| Compound | Space group | Case | Theory | Remark | Result | expt. |
|---|---|---|---|---|---|---|
| Pd3Fe | C2/m | - | LAK | - | density of electronic states g(E) within roughly 0.2 eV on either side of the Fermi level 0.692 states/eV per atom; average electron speed at the Fermi level 4.175 10⁵ m/s; spin polarization P close to the Fermi level -68.20 %; largest local spin magnetic moment μ_spin 3.427 μB | Pd3Fe (Pm-3m): ordered moment = 3 μB (for Fe, atomically ordered, neutron diffraction) |
| Ga2AlN3 | P63mc, #186 | - | TPSS | doubtful: it includes the strain energy of another functional's geometry | E − E(P3m1 order, 17% unlike pairs) 0.462 meV per atom | - |
| fcc Cu | - | - | PBEsol | - | density of electronic states g(E) within roughly 0.2 eV on either side of the Fermi level 0.296 states/eV per atom; average electron speed at the Fermi level 10.98 10⁵ m/s; unscreened plasma energy averaged over polarisation directions 9.120 eV; ρ0λ averaged over transport directions 6.536 10⁻¹⁶ Ω m² | plasma energy = 8.88 eV (Drude fit to measured dielectric function) |
| In3GaO6 | R3, #146 | +2.4% biaxial (0001) strain at constant perpendicular cell length | r²SCAN+D3(BJ) | - | total energy per atom referenced to zero strain 19.99 meV per atom; average in-plane stress (tensile positive) 10.65 GPa | - |
| Ni6AuCu2Sn3 | P-3m1 | +2% biaxial strain in the (0001) plane, other dimensions held | PW91 | - | density of electronic states g(E) within roughly 0.4 eV on either side of the Fermi level 0.573 states/eV per atom | - |
| Ti3Ru2Al3 | Pmm2, #25 | - | PBE | - | volume per atom 15 A^3/atom | - |
| Al3As2Sb | P3m1 | - | r2SCAN | - | electron effective mass 0.33 m_e | - |
| 2H-ZnS | - | +1% strain applied along the [0001] axis | PBE | doubtful | Δn (ne − no) 0.035 | unstrained ZnS (wurtzite, P63mc): size of the birefringence = 0.004 (single crystal, at 1400 nm) |
| Ge7Sn | Pmn21, #31 | - | r2SCAN | - | density 5.351 g cm⁻³; mean distance to the closest neighbouring atom 2.482 Å; cell parameter a 4.084 Å; unit-cell edge length b 13.47 Å; cell parameter along the c axis 7.075 Å; mean distance between the tin site and the 4 closest atoms 2.595 Å | - |
| 27R-SiC | R3m | +2% biaxial strain in the (0001) plane | PBEsol | - | harmonic mean of the directional hole effective masses 0.519 m_e; total energy per atom referenced to zero strain 14.66 meV per atom; average in-plane stress (tensile positive) 10.99 GPa | unstrained SiC (α, hexagonal, P63mc): hole mass = 1 m_e |
| PtAuSn8 | C222 | +2.4% biaxial strain in the (010) plane, other dimensions held | PBE | - | total energy per atom referenced to zero strain 10.27 meV per atom; average in-plane stress (tensile positive) 2.641 GPa | - |
| AgIn | R-3m, #166 | - | optB88-vdW | - | enthalpy of formation 0.0 eV per atom | - |
| GeSb2Se4 | - | two-dimensional (2D) nanosheet, ΔL/L0 = +2% along the in-plane direction orthogonal to a shortest lattice vector, other dimensions clamped | LDA | - | total energy per atom referenced to zero strain 2.314 meV per atom; uniaxial membrane stress (negative in compression) 1.785 N/m | - |
| TiSiC2 | P63mc, #186 | +3% (0001) biaxial strain | PBE | doubtful | harmonic mean of the directional hole effective masses 0.850 m_e | - |
| BaAl2SnO6 | R32, #155 | - | PBE | - | calculated band gap 0.4 eV | - |
| BaHfTi2O7 | Imma, #74 | at p = 12 GPa | r²SCAN+rVV10 | doubtful: the result may have an error that comes from the set-up or the analysis | electron effective mass 0.94 m_e | - |
| InS | - | sheet, -1% biaxial strain in its plane | LDA | - | electron effective mass 0.36 m_e | - |
| Si7C4Ge3 | R3m | at 1.5 GPa | SCAN | - | calculated band gap 0.0 eV | - |
| PbCl2 | P-3m1, #164 | - | LDA | - | calculated band gap 2.4 eV | PbCl2 (Pnma): band gap = 4.86 eV (probably a direct gap, at an unstated temperature, from optical spectra, on microcrystals embedded in NaCl) |
| Ba2F3Cl | R3m, #160 | - | SevenNet-0 (machine-learned potential) | - | bulk modulus K 34 GPa | - |
| Sb8Se3Te | P3m1, #156 | - | r2SCAN | - | cell parameter a 4.161 Å; cell parameter along the c axis 23.85 Å; density 6.215 g cm⁻³; mean distance to the closest neighbouring atom 2.903 Å; minimum first-shell coordination distance d_min of Te 3.027 Å; maximum distance from Te to its first-shell neighbors 3.644 Å | - |
| NaHNb2O6 | R3, #146 | - | HSEsol | - | calculated band gap 4.2 eV | - |
| ErV | P-6m2 | - | PET-OMat-S (machine-learned potential) | doubtful: it relaxed to a cell whose proportions differ from the given one's by over 8% | enthalpy of formation 0.6 eV per atom | - |
| ZnGeN2 | P3m1, #156 | +0.8% (10-10) biaxial strain | PET-OMAD-S+D3(BJ) (machine-learned potential) | - | volume per atom 11 A^3/atom | unstrained ZnGeN2 (Pna21): volume = 11.40 Å³/atom (diffraction) |
| Pb2Zn3S4Se | R3m | - | PBEsol | - | density 5.519 g cm⁻³; mean distance to the closest neighbouring atom 2.474 Å; cell parameter a 3.920 Å; cell parameter along the c axis 55.48 Å; mean distance between the lead site and the 4 closest atoms 2.808 Å | - |
| CoNi3Si8 | Pm-3m, #221 | +1.6% (110) biaxial strain | PBE | doubtful | density of electronic states g(E) within roughly 0.4 eV on either side of the Fermi level 0.185 states/eV per atom | - |
| LiNbO2S | Cc | - | PBE | doubtful | harmonic mean of the directional hole effective masses 0.762 m_e | - |
| Ba2SnGeS4 | - | two-dimensional (2D) nanosheet | PBE | doubtful | conduction band minimum below the vacuum level 2.2 eV | - |
| W2B | I4/mcm, #140 | - | AM05 | - | density of electronic states g(E) within roughly 0.2 eV on either side of the Fermi level 0.583 states/eV per atom | - |
| NbSeTe | P3m1 | - | r2SCAN | - | density of electronic states g(E) within roughly 0.4 eV on either side of the Fermi level 0.724 states/eV per atom | - |
| Al2NP | P3m1, #156 | -1% (0001) biaxial strain | r2SCAN | - | lowest zone-center optical phonon frequency (negative if imaginary) 160.1 cm-1 | - |
| In2Ga2P3Sb | Amm2, #38 | +1% (010) biaxial strain | MACE-MPA-0 (machine-learned potential) | - | volume per atom 26 A^3/atom | - |